| compound | symmetry | system | functional | remark | result | experimental value |
|---|---|---|---|---|---|---|
| LiBaPdGe | P21/m | - | DFT (PBE) | - | density ρ 5.40 g cm⁻³; cohesive energy per atom 3.28 eV atom⁻¹; density of states at the Fermi level 0.42 per eV per atom | - |
| Si: the Si(001) surface with 4 O added, structure 59f481 | - | - | Our DFT code (PBEsol) | - | E − E_initial -2.79 eV | - |
| monoclinic Au₂GaO₄Sc | P2/m, #10 | - | hybrid DFT (HSE06) | - | calculated band-gap energy 1.92 eV | - |
| (010)-oriented orthorhombic CuTe₄Zn₃ surface | Pmn2₁, #31 | - | DFT (PBE) | - | WF 5.43 eV | - |
| Na at the Ga site of silica chabazite containing 0 Ge | - | - | Our DFT code (PBE-D4) | - | −ΔE_ads(N₂) 34.2 kJ/mol; −ΔE_ads(CO₂) 51.9 kJ/mol; limiting pore diameter 3.4 Å | - |
| orthorhombic B₅CNi₂Tb | Imm2, #44 | - | DFT (r2SCAN) | - | density ρ 7.09 g cm⁻³; density of states at the Fermi level 0.182 per eV per atom | - |
| rhombohedral GeRh₃Y₂ | R-3m, #166 | - | DFT (r2SCAN) | - | formation energy -0.93 eV atom⁻¹ | - |
| tetragonal CuAlTe₂ (copper aluminium ditelluride) | P-4m2, #115 | - | DFT (r2SCAN) | - | net magnetic moment μ 0.00 μ_B/atom | - |
| tetragonal HgO₈ThV₂ | I-4m2, #119 | - | r²SCAN+rVV10 | - | density ρ 6.51 g cm⁻³; energy relative to competing phases -3 meV atom⁻¹; cohesive energy per atom 5.95 eV atom⁻¹ | - |
| A15 Cr₃Ge | - | - | DFT (PBEsol) | - | net magnetic moment μ 0.00 μ_B/atom | - |
| hexagonal ordered Cs₀.₅Li₁.₅Pt₃ | P-62m, #189 | - | DFT (PBE) | - | net magnetic moment μ 0.00 μ_B/atom | - |
| monoclinic CrF₄Fe | C2/m, #12 | - | DFT (r2SCAN) | - | largest local moment 3.39 μB; Js 0.00 T; energy of the lowest non-ferromagnetic order relative to the ferromagnetic state -36 meV per magnetic atom | - |
| tetragonal LaPtSi₃ | P4/nmm, #129 | - | DFT (r2SCAN) | - | atomic volume 18.3 Å^3/atom | - |
| InP (dopant: C, doping level: 1.5×10¹⁴/cm³, strain: +0.6%) | - | - | effective-mass theory with HSE06 parameters and dopant level, in ionisation statistics | - | impurity freeze-out temperature 55.4 K | - |
| A15 Mo3Ge | Pm-3n | (100) surface | DFT (r2SCAN) | - | WF 4.34 eV | - |
| GaSb with Cd impurities at 10^19 cm⁻³, grown at 400 °C under conditions corresponding to 0.8 on a scale from anion-poor (0) to anion-rich (1) | - | - | HSE (33% exact exchange) defect energies in mass action | in holes, at the solubility limit | common logarithm of the doping limit per cubic centimetre 19.53 | - |
| monoclinic Ba₂P₂S₆ (barium hexathiodiphosphate(IV)) | P2₁/c, #14 | H interstitial defect (Hᵢ) | the study of a defect (r²SCAN+rVV10, against HSE06's band edges) | - | formation energy of the defect with the Fermi level at mid-gap, under growth conditions that favour it 1.87 eV | - |
| LaF3 | P63/mmc | (0001) surface | DFT (r2SCAN) | - | ionization energy 8.84 eV | LaF3 (P-3c1): ionisation energy = 11.7 eV (film, ultraviolet photoemission threshold) |
| Pd8P | P4/nmm | (001) surface | DFT (r2SCAN) | - | surface formation energy 1.48 J m⁻² | - |
| SiC: 4H-SiC with 3 C removed, structure 6142cb | - | - | Our DFT code (PBEsol) | - | E − E_initial 0.46 eV | - |
| K3Al2As3 | F-43m | (100) surface | r²SCAN+rVV10 | - | ionization energy 3.04 eV | - |
| tetragonal SrCrO₃ (strontium chromite) | P4/mmm, #123 | - | r²SCAN+U | - | atomic volume 11.1 Å^3/atom | - |
| Pd/Ru/Pt(111) (ε = +2%) | - | - | VASP (RPBE) | - | d-band centroid -1.98 eV; lowest energy of exchange with the subsurface layer 0.36 eV; deviation of OH above the scaling line -0.28 eV; η_ORR 1.06 V | - |
| (210)-oriented B2 LiMg surface | Pm-3m, #221 | - | r²SCAN+rVV10 | - | WF 3.42 eV | - |